Computed values

According to AM05, Nb2SeS (Cm) (+2% biaxial strain in the (001) plane) has a N(E) within ~0.4 eV of EF of 0.675 states/eV per atom. At the HSE06 level, Pd3AuZn (C2/c) shows a calculated energy gap of 0.00 eV. At the r2SCAN level, ScSiIO6 (P312) shows a D_calc of 5.153 g/cc, a unit-cell edge length a of 5.110 angstrom, a unit cell dimension c of 4.218 angstrom and a mean Si-site bond distance (CN = 6) of 1.829 angstrom. According to LDA, carbon (C2/m) ([100] axis strained by +1%, remaining dimensions unchanged) has a calculated energy gap of 3.61 eV. In experiments on unstrained C (diamond, Fd-3m), the band gap is 5.5 eV (298 K). At the LDA level, Ce3Te4 (I-43d) shows a magnetic moment of 0.52 μB/atom. At the HSE06 level, Cs2RbTl3I6 (C2/m) (-3.6% isotropic strain within the (001) plane) shows a cell volume per atom of 49.2 Å^3/atom. According to HSE06, Na2TiN2 (P-3m1) (in the unit cell of Cu2TiN2) has a calculated direct band gap of 0.642 eV, a Poisson's ratio (Hill) of 0.269, a longitudinal wave velocity of the polycrystalline aggregate of 7.495 km s⁻¹, a polycrystalline shear wave velocity of 4.214 km s⁻¹ and a θD from the mean sound velocity of 644.1 K. At the vdW-DF-cx level, AgGaTe2 (I4/mcm) shows a cell volume per atom of 25.2 Å^3/atom. Experiment gives AgGaTe2 (I-42d) a volume of 29.51 Å³/atom (diffraction). At the optB86b-vdW level, tetragonal tungsten trioxide (P4/nmm) (+0.75% shear, axes [001] and [100]) shows an E(ε) − E(0) of 0.154 meV per atom and a tangential stress of 0.442 GPa. According to rev-vdW-DF2, SnGe2Br6 (C2/m) has an onset of the high-absorption region (α ≥ 10/μm) of 2.969 eV, a reflectivity at 589 nm of 23.92 %, a n at 589 nm of 2.914, an optical extinction coefficient at a wavelength of 589 nm of 0.033, a n at 193 nm of 0.588 and an optical extinction coefficient at a wavelength of 193 nm of 1.901. At the LDA level, Hf2ZrGeS8 (Cmmm) (remark: doubtful: it includes the strain energy of another functional's geometry) shows a formation energy of -1.25 eV per atom. At the PBEsol level, samarium arsenate (I41/a) (+1.6% isotropic strain within the (001) plane) shows a cell volume per atom of 12.4 Å^3/atom. According to HSE06, In2Ga3P4As (Cm) (+1% uniaxial strain along [100]) has a unit-cell edge length a of 13.43 angstrom, a unit cell dimension b of 3.994 angstrom, a unit cell dimension c of 9.853 angstrom, a D_calc of 4.615 g/cc, a mean nearest-neighbour (NN) spacing of 2.422 angstrom and a shortest Ga nearest-neighbour distance of 2.362 angstrom. According to PBEsol, MgPb3SnTe5 (R3m) has a formation energy of -0.44 eV per atom. At the PET-OMAD-S (machine-learned potential) level, HfTiV2Ge2 (Cmcm) shows a cell volume per atom of 15.4 Å^3/atom. At the PBEsol level, TaRuFeTl (F-43m) shows an elastic stiffness c44 of 101.4 GPa, a Poisson's ratio (Hill) of 0.329, a longitudinal wave velocity of the polycrystalline aggregate of 4.823 km s⁻¹, a polycrystalline shear wave velocity of 2.434 km s⁻¹ and a θD from the mean sound velocity of 328.1 K.